| compound | symmetry | method | atomic volume [Å³ per atom] | lab value |
|---|---|---|---|---|
| Tl$_3$LaPu$_2$S$_6$ | C2/m | r2SCAN+rVV10 | 27.6 | - |
| Rb7Au5O2 | Immm | r²SCAN | 31.4 | volume 31.53 Å³/atom (diffraction) |
| Rb3Sc3UTe8 | R-3m | r2SCAN+rVV10 | 36.0 | - |
| Ti$_2$Ta$_2$Pt | I4/mmm | r²SCAN | 16.7 | - |
| Zr2Co4P3 | P-62m | r²SCAN | 12.7 | volume 12.90 Å³/atom (diffraction) |
| ZrNb$_2$Rh$_5$ | Pbam | r²SCAN | 15.7 | - |
| Tl2AgLuCl6 | P-1 | r2SCAN+rVV10 | 27.3 | - |
| Y2Zr4Al3C3 | C2/c | r²SCAN | 18.2 | - |